Simulation summary

crystal & space group & case & functional & remark & result & expt. \\
\hline
fcc silver & - & pressurized to 1.5 GPa & PBE & - & mean Fermi velocity 14.24 10⁵ m/s; Drude plasma energy (mean over directions) 9.292 eV; resistivity times mean free path, ρλ (mean over directions) 8.264 10⁻¹⁶ Ω m² & Ag (Fm-3m) at ambient pressure: plasma energy = 9.12 eV (Drude model) \\
L12 PdCu$_3$ & Pm-3m, no. 221 & - & PBE & doubtful & mean Fermi velocity 6.283 10⁵ m/s & - \\
Co$_2$P (dicobalt phosphide) & Fm-3m, no. 225 & at the lattice parameters of Ir$_2$P & PBEsol & - & mean Fermi velocity 3.432 10⁵ m/s; largest spin moment on one atom 0.000 μB; Drude plasma energy (mean over directions) 4.586 eV; resistivity times mean free path, ρλ (mean over directions) 9.620 10⁻¹⁶ Ω m² & - \\
LaIn$_3$ & Pm-3m, no. 221 & - & revPBE & doubtful & mean Fermi velocity 5.738 10⁵ m/s & - \\
CsCl-type PdCu & - & - & PBEsol & - & mean Fermi velocity 3.587 10⁵ m/s; Drude plasma energy (mean over directions) 5.974 eV; resistivity times mean free path, ρλ (mean over directions) 8.606 10⁻¹⁶ Ω m² & - \\
hexagonal close-packed rhenium & - & (0001) biaxial strain, ε = +1.2% & PBEsol & doubtful & mean Fermi velocity 4.747 10⁵ m/s & - \\
CrB-type BaPb & - & - & r²SCAN & doubtful & mean Fermi velocity 3.869 10⁵ m/s & - \\
α-lanthanum & - & - & LDA+SOC & doubtful & mean Fermi velocity 2.375 10⁵ m/s & - \\
cubic rhenium trioxide & Pm-3m, no. 221 & (001) biaxial strain, ε = +1.2% & PBEsol & - & mean Fermi velocity 8.586 10⁵ m/s; Drude plasma energy (mean over directions) 5.702 eV; Drude plasma energy (in the basal plane) 5.680 eV; Drude plasma energy (along c) 5.747 eV; resistivity times mean free path, ρλ (mean over directions) 13.20 10⁻¹⁶ Ω m²; resistivity times mean free path, ρλ (in the basal plane) 13.18 10⁻¹⁶ Ω m² & ReO3 (Pm-3m): plasma energy = 5.5 eV (by Drude analysis of optical data, on a bulk sample); unstrained ReO3 (Pm-3m): plasma energy = 5.5 eV \\
TiTaSi$_2$ & P4/mmm, no. 123 & - & LAK & doubtful & mean Fermi velocity 5.090 10⁵ m/s & - \\
TaGa3 & I4/mmm & +2.4% biaxial strain in the (001) plane, other dimensions held & PBEsol & doubtful & mean Fermi velocity 3.692 10⁵ m/s & - \\
CsCl-type IrAl & - & pressurized to 2 GPa & PBEsol & - & mean Fermi velocity 3.994 10⁵ m/s; Drude plasma energy (mean over directions) 4.358 eV; resistivity times mean free path, ρλ (mean over directions) 23.35 10⁻¹⁶ Ω m² & - \\
hcp Rb & P63/mmc & - & PBEsol & doubtful & mean Fermi velocity 6.695 10⁵ m/s & - \\
CrB-type calcium monosilicide & - & - & LDA & doubtful & mean Fermi velocity 3.433 10⁵ m/s & - \\
YC2 & P6/mmm & on the lattice of YB2 & PBEsol & doubtful & mean Fermi velocity 6.529 10⁵ m/s & - \\
CsCl-type MgPd & Pm-3m, no. 221 & +2% equibiaxial strain in (001), other strain components zero & RPBE & doubtful & mean Fermi velocity 6.437 10⁵ m/s; energy relative to the unstrained cell 6.314 meV/atom & - \\
D022 VAl3 & I4/mmm & +1.5% uniaxial strain along [110] & LDA & - & mean Fermi velocity 2.157 10⁵ m/s; energy relative to the unstrained cell 3.004 meV/atom; uniaxial stress, positive in tension 4.483 GPa & - \\
NaCl-type lanthanum antimonide & - & (001) biaxial strain, ε = -2% & PBE+D3 & - & mean Fermi velocity 4.980 10⁵ m/s; Drude plasma energy (mean over directions) 1.745 eV; Drude plasma energy (in the basal plane) 1.762 eV; Drude plasma energy (along c) 1.709 eV; resistivity times mean free path, ρλ (mean over directions) 86.51 10⁻¹⁶ Ω m²; resistivity times mean free path, ρλ (in the basal plane) 84.58 10⁻¹⁶ Ω m² & - \\
CsCl-type LiAg & - & - & PBE & doubtful & mean Fermi velocity 8.968 10⁵ m/s & - \\
LaZn$_3$ & Pm-3m, no. 221 & - & LDA & doubtful & mean Fermi velocity 3.225 10⁵ m/s & - \\
ZnSe & Fm-3m & - & r²SCAN+D3(BJ) & - & mean Fermi velocity 4.616 10⁵ m/s; energy relative to the zinc blende structure 296.8 meV/atom & - \\
TaTiMo & P3m1, no. 156 & - & PBEsol & doubtful & mean Fermi velocity 3.225 10⁵ m/s & - \\
NiZn3 & P4/mmm & on the lattice of NiCu3 & PBE & doubtful & mean Fermi velocity 6.728 10⁵ m/s & - \\
W2Ta & P-3m1 & - & r²SCAN & doubtful & mean Fermi velocity 7.376 10⁵ m/s & - \\